formula & symmetry & system & theory & remark & result & experiment \\
\hline
Ru3Si & #225 & - & PBEsol & doubtful & degree of spin polarisation around E_F 7.99 % & - \\
GaAl2P3 & #44 & - & r2SCAN+rVV10 & - & cell volume per atom 20 Å³/atom & - \\
AuAg2Bi2 & #64 & - & PBEsol & - & cell volume per atom 23 Å³/atom & - \\
IrPt3Ge4 & #6 & - & PBEsol & - & cell volume per atom 16 Å³/atom & - \\
Ga4Sb3Bi & #115 & - & revPBE & doubtful: it includes the strain energy of another functional's geometry & enthalpy of formation -0.1 eV per atom & - \\
RbCuSe & #216 & - & r2SCAN & - & minimum optical phonon frequency ω_min at the Γ point (imaginary modes negative) -69.49 cm-1 & - \\
LiGaO2 & #123 & - & GW (G₀W₀@PBEsol) & - & calculated E_gap 3.6 eV & LiGaO2 (Pna21): band gap = 5.6 eV (powder, optical band gap) \\
NaLi2F3 & #139 & - & PET-MAD-S 1.6 (machine-learned potential) & - & cell volume per atom 10 Å³/atom & - \\
ordered Cd0.75Hg0.25O & #221 & - & WC & - & DOS within ~0.4 eV of E_F 0.096 states/eV per atom & - \\
W3MoO12 & I4mm & -2.4% uniaxial strain along [110] & r2SCAN & doubtful & reciprocal of the direction-averaged inverse hole effective mass 1.581 m₀ & - \\
Na6O2BrI & #123 & - & HSE06@PBE & - & calculated E_g (direct) 3.385 eV & - \\
HfPtNi2Si4 & #6 & - & PBEsol & - & cell volume per atom 14 Å³/atom & - \\
LiCrSi2O6 & #15 & - & PBE+U & - & enthalpy of formation -2.9 eV per atom & - \\
K2RbSbCl6 & #225 & - & PBE & - & calculated E_g (direct) 3.310 eV & - \\
Se & #152 & +2% strain applied along the [0001] axis & PBE+D3(BJ) & without LO-TO splitting & maximum zone-center phonon frequency (no LO-TO splitting) 197 cm-1 & unstrained Se (trigonal, P3121): highest zone-centre phonon = 233 cm⁻¹ (vibrational spectroscopy) \\
KSr2AsBr2 & #187 & - & PBEsol & doubtful & ε(0) 12 & - \\